DFT results

Measurements on BP (F-43m) at ambient pressure find a volume of 11.68 Å³/atom (diffraction).
Task: estimate the SevenNet-l3i5+D3(BJ) (machine-learned potential) result for zinc-blende BP in F-43m (at 20 GPa).
Answer: mean atomic volume 10.3 Å3/atom

Experimentally, unstrained Li2Se (Fm-3m) has a volume of 18.05 Å³/atom (diffraction).
Task: estimate the MS2 result for antifluorite Li2Se in Fm-3m (-2% biaxial strain in the (111) plane).
Answer: mean atomic volume 17.2 Å3/atom

Task: estimate the MACE-MPA-0 (machine-learned potential) result for TaNbC2 in P4/mmm.
Answer: mean atomic volume 11.3 Å3/atom

Experimentally, CaS (Fm-3m) has a volume of 23.03 Å³/atom (diffraction).
Task: estimate the DFT (PBE) result for rock-salt CaS in Fm-3m.
Answer: mean atomic volume 23.5 Å3/atom

Task: estimate the PET-MAD-S 1.6 (machine-learned potential) result for CuAu-ordered GaAlN2 in P-4m2 (+1% biaxial strain in the (001) plane).
Answer: mean atomic volume 11.0 Å3/atom

Experiment gives CaO (Fm-3m) a volume of 13.97 Å³/atom (293 K, diffraction).
Task: estimate the DFT-LDA result for rock-salt CaO in Fm-3m.
Answer: mean atomic volume 13.1 Å3/atom

Task: estimate the r2SCAN meta-GGA result for NiCu3 in Pm-3m.
Answer: mean atomic volume 11.2 Å3/atom

Task: estimate the PET-OMAD-S (machine-learned potential) result for TiNbC2 in P4/mmm.
Answer: mean atomic volume 10.5 Å3/atom

Experiment gives ZnO (P63mc) at ambient pressure a volume of 11.80 Å³/atom (diffraction).
Q: What does rigid-ion Morse (force field) give for B3 ZnO (at 3 gigapascals)?
A: The mean atomic volume is 11.4 Å3/atom.

Measurements on AgCl (Fm-3m) find a volume of 21.33 Å³/atom (diffraction).
Task: estimate the PBE+D3(BJ) result for rock-salt AgCl in Fm-3m.
Answer: mean atomic volume 21.1 Å3/atom

Q: What does DFT (PBE) give for RePt in Pmma?
A: The mean atomic volume is 15.1 Å3/atom.

In experiments on BN (F-43m), the volume is 5.91 Å³/atom (diffraction).
Q: What does rev-vdW-DF2 give for BN in P-6m2?
A: The mean atomic volume is 8.9 Å3/atom.

In the lab, TiCu (P4/nmm) shows a volume of 14.22 Å³/atom (diffraction).
Task: estimate the PET-OMAD-S (machine-learned potential) result for gamma-TiCu.
Answer: mean atomic volume 13.8 Å3/atom

When LiIrIn2 (Fm-3m) is measured, the volume is 16.88 Å³/atom (diffraction).
Task: estimate the rev-vdW-DF2 result for LiIrIn2 in Fm-3m.
Answer: mean atomic volume 17.4 Å3/atom

Task: estimate the rev-vdW-DF2 result for TaNbSi4 in P4/mmm.
Answer: mean atomic volume 14.7 Å3/atom

Q: What does DFT-LDA give for SrGaGeH in P3m1 (under biaxial strain of +0.5% in the (0001) plane)?
A: The mean atomic volume is 18.2 Å3/atom.

Task: estimate the PET-OMAD-S (machine-learned potential) result for NbVN2 in P-6m2.
Answer: mean atomic volume 9.6 Å3/atom

Experimentally, Ti3Al (P63/mmc) at ambient pressure has a volume of 16.72 Å³/atom (300 K, diffraction).
Task: estimate the DFT (PBEsol) result for Ti3Al in P63/mmc (at 3 GPa).
Answer: mean atomic volume 15.7 Å3/atom

As measured, Rh (Fm-3m) has a volume of 13.75 Å³/atom (diffraction).
Task: estimate the MEAM (force field) result for fcc Rh.
Answer: mean atomic volume 13.7 Å3/atom

Task: estimate the DFT (PBE) result for AlVC2 in R-3m.
Answer: mean atomic volume 9.3 Å3/atom

Task: estimate the DFT (PBEsol) result for Ir2B in Fm-3m.
Answer: mean atomic volume 12.3 Å3/atom

When Ag2O (Pn-3m) is measured, the volume is 17.50 Å³/atom (diffraction).
Task: estimate the r2SCAN meta-GGA result for hexagonal Ag2O in P-3m1.
Answer: mean atomic volume 14.2 Å3/atom

Q: What does DFT (PBEsol) give for Al3Ag in Pm-3m?
A: The mean atomic volume is 16.4 Å3/atom.

Measurements on GeTe (Fm-3m) at ambient pressure find a volume of 26.81 Å³/atom (diffraction).
Q: What does SCAN give for alpha-GeTe in R3m (at 4 gigapascals)?
A: The mean atomic volume is 24.5 Å3/atom.